First-principles data

AgInSTe in I212121, orthorhombic by rev-vdW-DF2 -> atomic volume 29.6 Å3/atom
K2SnHfSe4 in P2/m, monoclinic, +2.25% shear deformation between [100] and [010] by SOGGA -> lowest zone-center optical phonon frequency (negative if imaginary) 54.98 cm-1
Hf3Sb2 in R-3m, rhombohedral by r2SCAN meta-GGA -> mass per unit volume 10.74 g cm⁻³, average distance from each atom to its closest neighbor 2.957 Å, unit-cell parameter a 6.199 Å, unit cell dimension c 21.71 Å, average Hf-site bond length (11 nearest neighbors) 3.077 Å
KIrTe2 in P-3m1, trigonal by r²SCAN+D3(BJ)-ATM -> theoretical E_g (direct) 1.367 eV
Y2HfIn3 in P4/mmm by PET-OMAD-S (machine-learned potential) (remark: without LO-TO splitting) -> ω_max(Γ) 165 cm-1
Ag2Ni2AsP in P4mm, tetragonal by DFT (PBEsol) -> formation enthalpy -0.12 eV per atom
Co3Ag2Al in C2/m by PBEsol+SOC -> net spin moment 0.76 μ_B/atom
SrGa4O7 in C2/c, -0.75% uniaxial strain along [010] by HSE06+BSE -> refractive index at 589 nm including excitonic effects 1.834
CoPtB2 in Amm2, on the lattice of CoNiB2 by HSE06 hybrid DFT (remark: without LO-TO splitting) -> ω_max(Γ) 875 cm-1
TaRh2Al3 in P4mm, tetragonal, at the lattice parameters of TaAg2Al3 by WC -> theoretical bandgap 0.00 eV
SrIr3Ga2 in P6/mmm, hexagonal by DFT-LDA -> formation enthalpy -0.47 eV per atom
SiC in C2/m, monoclinic, uniaxially strained by -2.4% along [100] by DFT-LDA -> theoretical E_g (direct) 0.952 eV; vs experiment: unstrained SiC (3C, F-43m): smallest direct gap 5.8 eV (X5v-X1c critical point transition, assigned with band calculation, reflectivity)
Mo2WMn6Pt3 in C2/m, monoclinic by DFT (PBEsol) -> atomic volume 12.9 Å3/atom
AgCl in P63mc, hexagonal by HSE06 hybrid DFT -> atomic volume 27.7 Å3/atom; vs experiment: AgCl (Fm-3m): volume 21.33 Å³/atom (diffraction)
GaAlB2N4 in R3m, rhombohedral, -0.5% biaxial strain parallel to (0001) by DFT (PBEsol) -> theoretical bandgap 2.51 eV
MgHg3O4 in Cmmm, orthorhombic by r2SCAN meta-GGA -> atomic volume 13.4 Å3/atom
Cs2VMnF6 in Fm-3m, cubic, at the lattice parameters of Rb2VMnF6 by SevenNet-0 (machine-learned potential) (remark: without LO-TO splitting) -> ω_max(Γ) 406 cm-1
Ta2Pd in Fmmm, orthorhombic by MS-PBEl -> average DOS within approximately ±0.2 eV of the Fermi level 0.744 states/eV per atom, mean Fermi velocity ⟨v_F⟩ 4.600 10⁵ m/s, relative total energy (P4/nmm phase taken as zero) 17.28 meV per atom
W2VB4 in Immm, orthorhombic by HSEsol -> theoretical bandgap 0.00 eV
beta-ThCl4 by PET-OMat-S (machine-learned potential) -> formation enthalpy -2.38 eV per atom; vs experiment: formation enthalpy -284.5 kcal/mol (298 K, solution calorimetry)
HfNb2VN4 in P3m1 by WC -> average DOS within approximately ±0.2 eV of the Fermi level 0.247 states/eV per atom
Rh2ZnIn in P4/mmm, tetragonal, -1% biaxial strain parallel to (110) by mBEEF -> atomic volume 14.6 Å3/atom
Ba2BiSbO2Te3 in Cm by DFT (PBEsol) -> atomic volume 28.9 Å3/atom
Mg2SiGePSb3 in P1, triclinic by PET-OMAD-S (machine-learned potential) -> atomic volume 27.8 Å3/atom